Calculations on LaYAg (Pnma, no. 62) with DFT-r2SCAN yield a volume per atom of 29.6 Å^3/atom.
Calculations on Na₈PdBi₇Sb₂ (Pm, no. 6) with r2SCAN+rVV10 yield a ΔHf of -0.38 eV per atom.
Calculations on SrZnGeSe4 (I222) with DFT-r2SCAN yield a volume per atom of 27.0 Å^3/atom.
Calculations on NaOH (P4/nmm, no. 129) with rev-vdW-DF2 yield a magnetic moment per atom of 0.00 μB/atom.
Calculations on HgIBr (P4₂mc, no. 105) with r2SCAN+D4 yield an energy separation between the VBM and the opposite-spin valence band edge of 0.00 eV.
With DFT-r2SCAN, we obtain for PdPtSn₄ (P4/mmm, no. 123) an intrinsic resistivity at 300 K of 11.8 μΩ-cm.
With the Bethe-Salpeter equation (on r2SCAN's bands), we obtain for PbNiF₈ (P1̄, no. 2) an Eb^BSE (lowest singlet exciton) of 2.855 eV, an E(first bright exciton) − E(S1) of 1906 meV, a total oscillator strength density of the lowest-lying bright exciton of 0.27 per nm³, a lowest bright exciton oscillator strength for optimally polarised light of 0.8 per nm³ and a ΔEST of 604.8 meV.
Calculations on L12 LaPd3 (Pm-3m) with r2SCAN+rVV10 yield a volume per atom of 18.2 Å^3/atom. Experimentally, it has a volume of 18.85 Å³/atom (diffraction).